Calculations on Np3Te4 (space group I-43d) with LDA yield an average volume per atom of 26.4 Å³ per atom. Experiment gives it a volume of 29.71 Å³/atom (diffraction). Calculations on ErZrCo2 intermetallic (space group Fm-3m) (+1.5% biaxial strain in the (110) plane) with PBEsol yield an average volume per atom of 16.4 Å³ per atom.